Crystal; Symmetry; Case; Theory; Remark; Volume [Å³ per atom]; observed
TaNbSe; #129; -; HSE06+D3(BJ); -; 17.1; -
CdGaSbSe; R3m; -; HSE; -; 29.0; -
MgRh2In; #225; -; GGA-PBEsol; -; 15.4; -
wurtzite beryllium sulfide; -; (11-20) in-plane biaxial strain of +1.5%; LDA; -; 14.2; -
NbTaW4; Cmmm; -; HSE; -; 16.4; -
TlAlNP; #26; -; PET-OMAD-S (machine-learned potential); -; 18.0; -
ZrTiCu; #123; -; EAM (force field); doubtful: it relaxed to a cell whose proportions differ from the given one's by over 8%; 16.9; -
Nb6RhAu; #200; -; GGA-PBEsol; -; 16.9; -
PbZn3Se2Te2; #8; -; PET-OMAD-S (machine-learned potential); -; 28.5; -
CaSnO3 (calcium stannate); #148; (0001) in-plane biaxial strain of -1%; LDA; -; 13.0; unstrained CaSnO3 (R-3): volume = 13.29 Å³/atom (diffraction)
SiS2-type beryllium iodide; -; -; r2SCAN+D3(BJ); -; 34.5; volume = 34.29 Å³/atom (diffraction)
ordered Mg0.5Zn0.5O; #156; 1/1 SL; PBEsol+D3(BJ); -; 11.6; -
zincblende aluminum phosphide; #216; -; AFQMC; -; 20.5; -
ordered Al0.5Ga0.5N; #31; -; r²SCAN; -; 10.9; -
alpha-CF4; C2/c; at 4 GPa; LDA; doubtful: the pseudopotential, basis or grid may have caused an error; 9.3; CF4 (C2/c) at ambient pressure: volume = 13.32 Å³/atom (diffraction)
beta-CoGa; -; -; TM; -; 11.5; volume = 11.92 Å³/atom (diffraction)
La5Cu; #123; -; AM05; -; 30.5; -
La6MoS12; #148; -; r²SCAN; -; 26.6; -
Pt2NiCuAl2; #160; -; r²SCAN; -; 16.1; -
LaPdSn; #189; +4.5% [11-20] uniaxial strain; HSE; -; 24.4; -
BaBiPO6; #149; -; MACE-MPA-0 (machine-learned potential); -; 15.4; -
MgGa3; Pm-3m; -; GGA-PBEsol; -; 17.8; -
ordered NiSn1.25Ge0.75; #215; +2.4% [001] uniaxial strain; HISS; -; 18.1; -
In5GaP6; P-4m2; -; LDA; -; 24.0; -